Q: What does PET-MAD-S 1.6 (machine-learned potential) give for WMoTi4C4 (#6) ((001) biaxial strain, ε = -0.75%)?
A: The average volume per atom is 11.5 Å3/atom.

Task: estimate the SCAN result for β-Ta2H.
Answer: average volume per atom 12.6 Å3/atom

Q: What does PBEsol give for Cd3Mg3S4Te2 (#156)?
A: The average volume per atom is 26.8 Å3/atom.

Q: What does LDA give for AlGa2B2P5 (#8)?
A: The average volume per atom is 16.0 Å3/atom.

Task: estimate the PET-OMAD-S (machine-learned potential) result for ZnAg3La4 (#123) (P = 2 GPa) (remark: doubtful: it relaxed to a cell whose proportions differ from the given one's by over 8%).
Answer: average volume per atom 25.1 Å3/atom

Task: estimate the LDA result for RbO (#64).
Answer: average volume per atom 20.5 Å3/atom

Task: estimate the LDA result for AlCo4Nb (#216).
Answer: average volume per atom 11.5 Å3/atom

Q: What does LDA give for InLaTe2 (#160) (-1% [11-20] uniaxial strain)?
A: The average volume per atom is 34.6 Å3/atom.

Task: estimate the PET-OMat-S (machine-learned potential) result for Cd2Mg2Se3Te (#6).
Answer: average volume per atom 30.0 Å3/atom

Task: estimate the rVV10 result for ordered MoS0.5Te1.5 (#164) ((0001) biaxial strain, ε = -2%).
Answer: average volume per atom 23.7 Å3/atom

Task: estimate the rMS-RPBEl result for CuAl2-type CuIn2.
Answer: average volume per atom 19.6 Å3/atom

Q: What does r²SCAN give for MoSrO4 (#125)?
A: The average volume per atom is 14.6 Å3/atom.
Experimentally, MoSrO4 (I41/a) has a volume of 14.64 Å³/atom (298 K, diffraction).